CoNiAgAl3 in I4/mmm, no. 139
functional: LDA
density of states within about 0.4 eV of the Fermi level: 0.489 states/eV per atom

In3Ga5Te4Se4 in Pm, no. 6, I substituting for Se (site 4 of 4), on 1 of 8 sublattice sites
functional: r2SCAN+D3(BJ)
calculated widest gap near the Fermi level: 0.785 eV
calculated gap between filled and empty levels: 0.000 eV

chalcopyrite MgSiP2 in I-42d, Mo substituting for Mg, 1 in 16
functional: SOGGA
remark: doubtful
calculated widest gap near the Fermi level: 0.711 eV
measured: undoped MgSiP2 (chalcopyrite, I-42d): band gap 2.34 eV (UV-vis-NIR transmittance)

monoclinic WO3 in P21/c, Lu substituting for W (site 2 of 2), 1 in 8
functional: HSE
remark: doubtful
calculated widest gap near the Fermi level: 1.722 eV
measured: undoped WO3 (monoclinic I (γ-WO3), P21/c): band gap 2.71 eV (powder, quasi-cubic crystals, mixed {002}, {200}, {020} facets)